r2SCAN meta-GGA run on AgGaAl2C (R-3m), (0001) surface finished: work function Φ = 3.73 eV
HSE06 hybrid DFT run on ruarsite (RuAsS) (P21/c) finished: calculated smallest direct band-gap energy E_g,dir = 2.02 eV, crystallographic density D_x = 7.24 g/cm3, formation energy ΔE_cp relative to the most competing phases = 12 meV per atom [experimental value: density = 7.08 g/cm³ (arsenopyrite type, 298 K, X-ray density)]
r²SCAN+rVV10 run on SbO5SF (P21/c) finished: E_form = -1.51 eV atom⁻¹
BEEF-vdW run on GaNaSi2O6 (Pbca) finished: mean atomic volume = 10.9 A^3/atom [experimental value: GaNaSi2O6 (C2/c): volume = 10.43 Å³/atom (295 K, diffraction)]